When Zn26SnTe27 [P3m1] is calculated with r2SCAN+rVV10, the volume is 28.7 Å³/atom. We ran r2SCAN on LuCuS2 [P3m1] and found that its density is 6.46 g/cm³, its energy above competing phases is -18 meV/atom and its cohesive energy is 5.07 eV/atom. When copper(II) chromate [P-1] is calculated with r2SCAN+U+rVV10, the bulk modulus is 81 GPa. We ran r2SCAN on interstitial H in CrZr2VN4 [Cm] and found that its binding energy of one added H atom is -1.83 eV, its volume that one added H atom takes up is 3.0 Å³ and its change of the cell's net moment with one H atom added is -0.69 μB. We ran PBEsol on CsTh2Te3 [P-3m1] and found that its shear modulus is 15 GPa and its Young's modulus is 39 GPa. When Hf replacing Ga in Ga7As3O18 [P21/c] is calculated with a hydrogen-like model (on r2SCAN+rVV10's band mass) (remark: a hydrogen-like estimate), the defect's deepest level by HSE06, from the nearer band edge is 0.02 eV and the Hf's donor level below the conduction-band bottom, by HSE06 is 0.02 eV. We ran r2SCAN on the (015) surface of MoPt2-type VPt2 [Immm] and found that its surface energy is 2.20 J/m2. When CsRbLa2Th2Ti2O12 [Pmma] is calculated with r2SCAN, the energy of formation is -3.48 eV/atom. When ZnGaPS [Pmm2] is calculated with r2SCAN, the shear modulus is 45 GPa and the Young's modulus is 115 GPa. We ran r2SCAN on the (11-20) facet of W3TeS5 [R3m] and found that its surface energy is 1.64 J/m2. When ordered Cs2NaLiCuGaSe2.5S1.5 [C2] is calculated with HSEsol, the theoretical least direct gap is 2.68 eV, the density is 4.33 g/cm³ and the energy above competing phases is 16 meV/atom. We ran r2SCAN on LiLu2CuSe4 [P21/c] and found that its net moment is 0.00 μB/atom. When Sc4As3Se [I4/mmm] is calculated with r2SCAN, the shear modulus is 64 GPa and the Young's modulus is 155 GPa. When SrBiO3 [P21/c] is calculated with a learned potential, on slabs that it relaxed and DFT didn't, the mean surface energy of the equilibrium shape, from slabs that a learned potential relaxed and DFT didn't is 0.86 J/m², the share of the equilibrium shape on its main form of face, from slabs that a learned potential relaxed and DFT didn't is 22 %, the flatness of the equilibrium shape, from slabs that a learned potential relaxed and DFT didn't is 1.04, the elongation of the equilibrium shape, from slabs that a learned potential relaxed and DFT didn't is 1.02 and the sphericity of the equilibrium shape, from slabs that a learned potential relaxed and DFT didn't is 0.95. When the (3 1 1) facet of K4SnO [F-43m] is calculated with PET-MAD, on structures that it relaxed and DFT didn't (remark: on the second side of (311), with the saddle 0.63 eV below the gas), the barrier to splitting gaseous NH3 by a learned potential, which relaxed the structures is 0.00 eV. When Mg8Zr16N24H [P1] (NSP calculation) is calculated with r2SCAN, the volume is 11.4 Å³/atom. We ran r2SCAN on the (1 0 0) facet of HfMo2O6 [P21/c] and found that its surface energy is 2.29 J/m2. When LiAlO2 [I41/amd] is calculated with r2SCAN, the energy of formation is -2.94 eV/atom. When LiAlO2 (phase not stated) is measured, the formation enthalpy is -3.083 eV/atom (298 K). When Ba2ZnTeO6 [R-3m] is calculated with r2SCAN+U, scaled to measurement, the energy of Mn²⁺'s emission from r2SCAN+U is 1.70 eV. We ran r2SCAN on the (001) surface of Hf2TaC3 [Immm] and found that its work function is 3.48 eV. When Zn replacing In in indium selenide chloride [P21/c] is calculated with the study of a defect (r2SCAN+rVV10, along one configuration coordinate), the defect's Huang-Rhys factor is 39.4. When Ti6RhGa [Pmna] (pH: 1) is calculated with a Pourbaix diagram (r2SCAN, with tabulated energies of ions and oxides), the driving force to decompose in water at pH 1 and 0.5 V is 4.74 eV per atom, the share of its atoms other than O and H that dissolve or leave as gas at pH 1 and 0.5 V is 88 % and the volume of the solids with oxygen that it turns into at pH 1 and 0.5 V, over its own is 0.0. When LiB24N24 [P2/m] is calculated with r2SCAN+D4, the density is 2.33 g/cm³, the energy above competing phases is 40 meV/atom and the states at Fermi level is 0.07 per eV per atom. We ran r2SCAN on CaIr [P63/mmc] and found that its energy of formation is -0.44 eV/atom.